SrGeF6 (Fm-3m) by TM => V/N 18.8 Å³ per atom
AlB4As5 (R3m) by HISS => V/N 15.1 Å³ per atom
ZnTi2Ge (I4/mmm, tetragonal) by LAK => V/N 15.7 Å³ per atom
Ag3LiNa2C6 (R32, rhombohedral) by DFT-PBEsol => V/N 19.6 Å³ per atom
WMo2S2Se4 (Cm) by rVV10 => V/N 20.4 Å³ per atom
IrSr2Ge (Amm2, orthorhombic) by PET-OMAD-S (machine-learned potential) => V/N 27.1 Å³ per atom
MgZn3Se3Te (Pmm2) by DFT-PBEsol => V/N 24.6 Å³ per atom
TaHfSi (P4/nmm, tetragonal) by DFT (r2SCAN) => V/N 17.7 Å³ per atom
Au2ZnCl4 (I-42m) by PET-OMat-S (machine-learned potential) => V/N 28.9 Å³ per atom
InAgPdPt (Pmmm, orthorhombic) by SCAN => V/N 16.3 Å³ per atom
InAlZnZr (Pmmm, orthorhombic) by PET-OMat-S (machine-learned potential) => V/N 18.8 Å³ per atom
SbInS3 (R3c) by DFT (LDA) => V/N 23.5 Å³ per atom
AlIn3N3As (P3m1, trigonal) by HISS => V/N 16.6 Å³ per atom
MgGeSe2 (P63mc, hexagonal) by r2SCAN+rVV10 => V/N 25.7 Å³ per atom
TaP2 (P-1, triclinic) by GAM => V/N 14.8 Å³ per atom
AuIn2 (Fm-3m) by DFT-PBEsol => V/N 23.3 Å³ per atom; vs observed: volume = 22.91 Å³/atom (diffraction)
GaTlCdSe2Te2 (C2, monoclinic) by OFR2 => V/N 30.9 Å³ per atom
Ga2Al2InCuO8 (Imm2, orthorhombic) by DFT-PBEsol => V/N 10.4 Å³ per atom
AlHg3La (I4mm, tetragonal) by r2SCAN+SOC => V/N 23.8 Å³ per atom
GaAl3P3As (R3m) by DFT-PBEsol => V/N 21.0 Å³ per atom
Cs2FBr (R-3m) by SG4 => V/N 36.0 Å³ per atom
BiCuSr (I41md, tetragonal) by DFT-PBEsol => V/N 27.1 Å³ per atom
SnGa2ZnN4 (I-42m, tetragonal) by DFT (r2SCAN) => V/N 12.4 Å³ per atom
Pt3V (Pm-3m, cubic), -2% uniaxial strain along [111] by DFT (r2SCAN) => V/N 14.7 Å³ per atom; vs observed: unstrained Pt3V (Pm-3m): volume = 14.49 Å³/atom (diffraction)
NbO2F (Imma, orthorhombic) by vdW-DF-C09 => V/N 15.3 Å³ per atom
ZnCdTe2 (Pmm2, orthorhombic), -1% biaxial strain in the (001) plane by DFT (LDA) => V/N 30.1 Å³ per atom
WNb3Ta2 (Cm, monoclinic) by DFT (r2SCAN) => V/N 17.6 Å³ per atom
MoHfN2 (P-6m2, hexagonal) by BEEF-vdW => V/N 12.8 Å³ per atom
Cu3K2RbP2 (R-3m, rhombohedral) by r2SCAN+D4 => V/N 23.3 Å³ per atom
AsTeBr (P63mc, hexagonal) by PBEsol+D3(BJ) => V/N 26.2 Å³ per atom
PtZnAgSb (F-43m) by SevenNet-0 (machine-learned potential) => V/N 18.6 Å³ per atom
antiperovskite GaCr3N by DFT (LDA) => V/N 10.5 Å³ per atom